When the ilmenite-type MnNiO3(0001) surface (18.2 Å film) is calculated with PBE (remark: not the ground state; doubtful), the ionization potential is 5.00 eV.
We ran PBEsol on the (100) facet of HfZrO4 (hafnium zirconium oxide) (space group P21) (15.3 Å film) and found that its ionization potential is 7.33 eV.
We ran LDA on Ga substituting for Ge in Li2PbGeS4 (space group I-42m) (1 in 4) (remark: doubtful: it includes the strain energy of another functional's geometry) and found that its energy of substitution is 0.36 eV.
When YAuMg (space group P-62m) is calculated with r2SCAN, the mean density of states in a window of roughly ±0.4 eV centred on E_F is 0.762 states/eV per atom.
We ran PBEsol on the (001) facet of Ba2BiSb2 (barium bismuth antimonide) (space group Immm) (10.0 Å film) and found that its mean density of states in a window of roughly ±0.2 eV centred on E_F is 0.514 states/eV per atom.
When TaMoS3Te (space group P3m1) is calculated with PBE+D3(BJ), the unit-cell parameter a is 3.313 Å and the cell length c is 12.31 Å.
We ran PBE on the hexagonal MnSb(10-10) surface (3.5 Å film) and found that its E_surf is 0.72 J m-2.
When the L10 NiFe(101) surface (4.1 Å film) is calculated with r2SCAN (remark: doubtful: it includes the strain energy of another functional's geometry), the E_surf is 2.27 J m-2.
We ran LDA on a substitutional aluminum impurity at the molybdenum site (site 2 of 4) in Mo4SSe7 (space group P3m1) (1 in 12) (remark: doubtful: the moment doesn't fit the electron count, so bands are partly filled on this k-mesh) and found that its total magnetic moment per cell is 0.836 μB and its max. atomic spin moment m_s is 0.253 μB.
When a substitutional zinc impurity at the aluminum site (site 4 of 4) in Al4P3As (space group Pm) (12.5% Zn) is calculated with PBEsol, the computed maximum gap around the Fermi energy is 1.495 eV and the computed energy gap between occupied and unoccupied states is 0.000 eV.
We ran PBEsol on a (001) film of SnBi (about 10 Å thick, with Zn for the outermost Sn) (remark: doubtful) and found that its mean density of states in a window of roughly ±0.2 eV centred on E_F is 0.565 states/eV per atom.
We ran PBEsol on α-cristobalite-like CO2 (space group P41212) and found that its cell volume per atom is 7.5 Å³ per atom. Experiment gives CO2 (Pa-3) a volume of 14.82 Å³/atom (150 K, diffraction).
When CuO (space group P42/mmc) is calculated with PBE, the cell volume per atom is 11.2 Å³ per atom. Experimentally, CuO (C2/c) has a volume of 9.85 Å³/atom (diffraction).
We ran PET-OMat-S (machine-learned potential) on a substitutional zinc impurity at the gallium site (site 2 of 4) in CdGa4As4Se (space group Cm) (1 in 12) and found that its energy of substitution is 0.52 eV.
We ran rev-vdW-DF2 on the intermetallic TiCuAl2(110) surface (space group P4/mmm) (4.0 Å film) and found that its mean density of states in a window of roughly ±0.2 eV centred on E_F is 0.909 states/eV per atom.
When In4Al3GaN8 (indium aluminum gallium nitride) (space group Pm) is calculated with SevenNet-0 (machine-learned potential), the heat of formation is -0.50 eV per atom.